Hg7Se6Te in R3m | HSE | formation energy -0.30 eV/atom
Ta3Rh in Fm-3m | RPA@PBEsol (remark: doubtful: it includes the strain energy of another functional's geometry) | formation energy -0.26 eV/atom
Sc2InY2N5 in C2/m | optB88-vdW (remark: doubtful: it includes the strain energy of another functional's geometry) | formation energy -1.81 eV/atom
AuAg2 in I4/mmm | HSE | formation energy -0.05 eV/atom
SnTa2 in I4/mmm | PET-MAD-S 1.6 (machine-learned potential) | formation energy 0.00 eV/atom
Ti2NiHfSi4 in Pm | PET-OMat-S (machine-learned potential) | formation energy -0.51 eV/atom
Al3PtZr2 in P3m1 | vdW-DF-cx (remark: doubtful: it includes the strain energy of another functional's geometry) | formation energy -0.28 eV/atom
Hf3ZrN4 in P4/mmm | GGA-PBEsol | formation energy -1.89 eV/atom
Mn2OSe in Fdd2 | r2SCAN+rVV10 (remark: doubtful: it includes the strain energy of another functional's geometry) | formation energy -1.44 eV/atom
Y2Se2Te in Immm | DFT-LDA | formation energy -1.75 eV/atom
Ni2CuW in I-4m2 | HSE | formation energy 0.30 eV/atom
SrBi2O6 in P-31m | r²SCAN | formation energy -1.52 eV/atom
GaCuGe2O6 in R3 | HSE | formation energy -1.47 eV/atom
Mo3N in P6322 | r²SCAN | formation energy -0.21 eV/atom
TiHf2In in P4/mmm | DFT-LDA | formation energy -0.14 eV/atom
CuAuHf in P4/nmm | GGA-PBEsol | formation energy -0.35 eV/atom
AlGaO3 in Cm | GGA-PBEsol (remark: doubtful: it relaxed to a cell whose proportions differ from the given one's by over 8%) | formation energy -2.44 eV/atom
Ti2MoSiC4 in P3m1 | r²SCAN | formation energy -0.10 eV/atom
Ti4CN2 in I4/mmm | optB86b-vdW (remark: doubtful: it includes the strain energy of another functional's geometry) | formation energy -1.45 eV/atom
HfMgN2 in R-3m | RPA@r2SCAN | formation energy -1.60 eV/atom
tetragonal Fe2B in I4/mcm | WC (remark: doubtful: it includes the strain energy of another functional's geometry) | formation energy -0.33 eV/atom; vs experimental value: formation enthalpy = -66.9 kJ/mol (at 298 K)
Mo3SSe2Te3 in P3m1 | rVV10 | formation energy -0.24 eV/atom
ordered Zr0.5Ti0.5Se1.5Te0.5 in P3m1 | LDA+SOC (remark: doubtful: it includes the strain energy of another functional's geometry) | formation energy -1.12 eV/atom
Sn2Ag2LaSr in P-3m1 | HSE | formation energy -0.63 eV/atom
PbSnCd2PSb3 in P1 | DFT-LDA (remark: doubtful: it includes the strain energy of another functional's geometry) | formation energy 0.07 eV/atom
SrHSBr in P63mc | RPA@r2SCAN | formation energy -1.64 eV/atom
Ni2AuSi in I4/mcm | HSE (remark: doubtful: it includes the strain energy of another functional's geometry) | formation energy -0.20 eV/atom
Ca2PdH4 in I4/mmm | r²SCAN | formation energy -0.64 eV/atom
Ti5ZrC6 in P4/mmm | PET-MAD-S 1.6 (machine-learned potential) | formation energy -1.00 eV/atom
MgZn3Ge4As8 in P1 | rev-vdW-DF2 (remark: doubtful: it includes the strain energy of another functional's geometry) | formation energy -0.14 eV/atom
ordered GaAs0.8Sb0.2 in I-4m2 | WC (remark: doubtful: it includes the strain energy of another functional's geometry) | formation energy -0.25 eV/atom
TaZrHf2N4 in P3m1 | r2SCAN+SOC | formation energy -1.69 eV/atom